First-principles data

r²SCAN run on tetragonal Ag₉Cu(101) surface (P4/m, No. 83), slab thickness = 6.8 Å finished: work function Φ = 4.13 eV
HSE run on orthorhombic Pd₄Ge (Cmmm, No. 65) finished: near-Fermi-level density of states (DOS, window half-width ≈ 0.4 eV) = 0.305 states/eV per atom
r²SCAN run on tetragonal Ti₃Ru₂Au(110) surface (P4/mmm, No. 123), slab thickness = 8.6 Å finished: near-Fermi-level density of states (DOS, window half-width ≈ 0.2 eV) = 0.847 states/eV per atom
r2SCAN+SOC run on orthorhombic LaCN₂F(100) surface (Cmcm, No. 63), slab thickness = 5.8 Å finished: calculated energy gap = 3.33 eV
r2SCAN+D3(BJ)-ATM run on tetragonal CaZn₄Al₂(101) surface (I4/mmm, No. 139), slab thickness = 8.2 Å (remark: doubtful) finished: near-Fermi-level density of states (DOS, window half-width ≈ 0.2 eV) = 0.415 states/eV per atom
GGA-PBEsol run on In5AlP2As4 (P3m1), Ti substituting for In (site 2 of 5), 20% Ti finished: cell spin magnetic moment = 1 Bohr magnetons, highest spin moment of any atom = 0.750 Bohr magnetons
HISS run on monoclinic SrSnS₂(100) surface (P2₁/m, No. 11), slab thickness = 4.2 Å finished: calculated energy gap = 2.94 eV
r2SCAN+D3(BJ)-ATM run on monoclinic MoIr₅ (C2/m, No. 12) finished: cell volume per atom = 14.3 Å^3/atom
r²SCAN run on orthorhombic PtCu (Pmc2₁, No. 26), Pd substitutional on Pt (Pd(Pt)) (next to 9 Cu and 3 Pt), substitution level 1/12 finished: near-Fermi-level density of states (DOS, window half-width ≈ 0.4 eV) = 0.658 states/eV per atom
rVV10 run on monoclinic ScHfTe₄ (P2/m, No. 10) finished: near-Fermi-level density of states (DOS, window half-width ≈ 0.2 eV) = 0.387 states/eV per atom, G_Hill = 14.40 GPa, VRH Young's modulus = 37.45 GPa, Hill-averaged Poisson ratio = 0.300
r2SCAN+SOC run on monoclinic HgP₂ (Cm, No. 8) finished: calculated energy gap = 0.62 eV
r²SCAN run on orthorhombic Cu₂SiSSe₂(100) surface (Cmc2₁, No. 36), slab thickness = 17.0 Å finished: ionization potential = 5.06 eV
HSE run on orthorhombic Ag₃PSe₄ (Pmn2₁, No. 31) finished: calculated largest eigenvalue gap in the neighborhood of the Fermi level = 1.324 eV, calculated gap between the highest occupied and lowest unoccupied levels = 1.324 eV
BLYP run on tetragonal KAgSe(100) surface (P4/nmm, No. 129), slab thickness = 17.8 Å finished: calculated minimum direct energy gap = 0.509 eV
HISS run on orthorhombic Pb₂SnSe₃(100) surface (Cmmm, No. 65), slab thickness = 9.1 Å finished: calculated energy gap = 0.91 eV; vs measured: Pb2SnSe3 (alloy, Fm-3m): band gap = 0.1 eV (film, doped, 2 K, infrared Landau-level magneto-spectroscopy)
r2SCAN+rVV10 run on triclinic Al₃Sc₆In₂GaN₁₂ (P1̄, No. 2) (remark: doubtful) finished: average electron effective mass = 0.50 m0